First-principles data

compound & space group & system & experimental value & theory & remark & result \\
\hline
alpha-quartz silicon dioxide & P3_221 & +3.6% shear strain between [11-20] and [0001] & unstrained SiO2 (P42/mnm): optical gap = 8.75 eV (single crystal, 290 K, optical absorption threshold) & DD-RSH-CAM & - & computed smallest direct gap 11.05 eV; median energy of the optical transitions 18.92 eV \\
cubic GaCoOsZr & F-43m & on the lattice of ZrFeCoGa & - & PET-OMat-S (machine-learned potential) & - & bulk modulus 276 GPa \\
hexagonal GaLiLa & P6_3/mmc & - & - & LDA & - & density of states within about 0.2 eV of the Fermi level 0.827 states/eV per atom \\
PbSi5C3Ge3 & P3m1 & - & - & r2SCAN & - & computed band gap 0.0 eV \\
tetragonal Mn2WVTa4 & P4/mmm & +3% biaxial strain in the (001) plane, other dimensions held & - & PET-MAD-S 1.6 (machine-learned potential) & - & energy relative to the unstrained cell 42.46 meV/atom; mean in-plane stress, positive in tension 14.35 GPa \\
orthorhombic Sn3SSeTe & Imm2 & - & - & HSE06 & doubtful: it includes the strain energy of another functional's geometry & formation energy -0.3 eV/atom \\
cubic ReNa3H6 & Fm-3m & - & - & r2SCAN & - & density 3.767 g/cm³; mean distance to the nearest neighbour 1.985 Å; lattice constant a 7.723 Å; mean distance from the Na site to its first shell of neighbours 2.610 Å \\
hexagonal Ni6HfGe6 & P6/mmm & -1.5% biaxial strain in the (0001) plane & - & HSE12s+SOC & - & density of states within about 0.4 eV of the Fermi level 0.403 states/eV per atom \\